At the DFT-r2SCAN level, Cs4Li2RuP4 (P-42m) shows a maximum magnetic moment on an individual atom of 0.82 Bohr magnetons, a magnetization of 0.00 T and a ferromagnetic stabilization energy relative to the lowest competing magnetic order of -65 meV per magnetic atom.
According to PBEsol+DMFT at 600 K with a fixed double counting, paramagnetic, MnRuOs3 (Cmcm) (double counting: fixed, kelvin: 600) has a band gap of the paramagnetic state from DMFT of 0.0 eV, a m*/m_DFT from DMFT of 1.3, a coefficient of the T-linear electronic heat capacity per formula unit in DMFT of 13.3 mJ/(mol K²), a DMFT local moment m_loc on long timescales of 0.7 Bohr magnetons and a DMFT instantaneous local magnetic moment of 2.22 Bohr magnetons.
According to DFT-PBE, Fe4Co9 (R-3m) has a maximum magnetic moment on an individual atom of 2.85 Bohr magnetons, a magnetization of 2.01 T, an absolute value of the spin polarization at EF of 74 % and a ferromagnetic stabilization energy relative to the lowest competing magnetic order of 113 meV per magnetic atom.
According to DFT-HSE06, Tl2Hf3Se4Br6 (P-3) has a computed bandgap energy of 1.21 eV.
According to DFT-r2SCAN, BaHfF6 (R-3) has a computed bandgap energy of 8.24 eV.
At the vdW-DF-cx level, NaRhSnBr6 (R3) shows a ΔHf of -0.78 eV/atom.
At the DFT-r2SCAN level, BaVS3 (Fdd2) shows a ΔHf of -1.55 eV/atom.
At the r2SCAN+rVV10 level, ZnICl (Pmm2) shows an average volume per atom of 29.8 Å3/atom.
At the r2SCAN+rVV10 level, HgIn2SeS3 (Ima2) shows a computed direct band gap of 0.62 eV.
According to r2SCAN+U, CoMnO2 (Pna2_1) has a decomposition energy (negative if stable) of 17 meV per atom.
At the DFT-r2SCAN level, MnFeAlSn (I-4m2) shows a density of 6.99 g/cc, a cohesive energy of the solid of 3.70 eV/atom and a total density of states (TDOS) at EF of 0.353 per eV per atom.
According to r2SCAN+U+rVV10, CsMnCl3 (R-3m) has an average volume per atom of 27.5 Å3/atom. Experimentally, CsMnCl3 (R-3m) has a volume of 27.94 Å³/atom (diffraction).